[r²SCAN] WO2 (tungsten dioxide), slab model of the (110) surface, about 10 Å thick, with S for the outermost O: work function = 4.91 eV
[LDA] LaYTe6 (Amm2), 2D sheet, 1 layer (remark: doubtful: it includes the strain energy of another functional's geometry): energy of formation = -1.00 eV per atom
[GGA-PBE] CoPtSi2(001) slab (P21), 9.6 Å film: mean distance to the nearest neighbour = 2.351 Å, distance between the film's outermost nuclei = 8.565 Å, shortest distance between two atoms = 2.285 Å
[GGA-PBEsol] RhSn (P213), (001) surface, 7.6 Å film: density of states within about 0.2 eV of the Fermi level = 0.593 states/eV per atom
[GGA-PBE] hexagonal LaCl3 (P63/m): calculated band gap = 3.88 eV [observed: band gap = 7.0 eV]
[LAK] InGaAl2Sb4(010) slab (Cm), 6.6 Å film: calculated band gap = 0.24 eV
[GGA-PBEsol] ordered Sc0.8In0.2N (Immm): bulk modulus = 206 GPa
[GGA-PBEsol] GeSiN2O(001) slab (P21), 9.6 Å film: calculated band gap = 2.68 eV
[r²SCAN] ZrTiW2N2(010) slab (Amm2), 10.6 Å film (remark: doubtful: it includes the strain energy of another functional's geometry): surface energy = 2.38 J/m²
[GGA-PBEsol] Ti2CN (R-3m), (10-10) surface, 3.5 Å film: work function = 3.29 eV
[r²SCAN] ordered WS1.5Se0.5 (P-3m1), neutral missing tungsten atom (next to 3 S and 3 Se), 36-atom cell, from the pure elements (remark: doubtful: it includes the strain energy of another functional's geometry): defect formation energy = 5.41 eV
[GGA-PBEsol] rocksalt magnesium oxide, nitrogen substitutional on oxygen, 1 in 16: substitution energy = 6.06 eV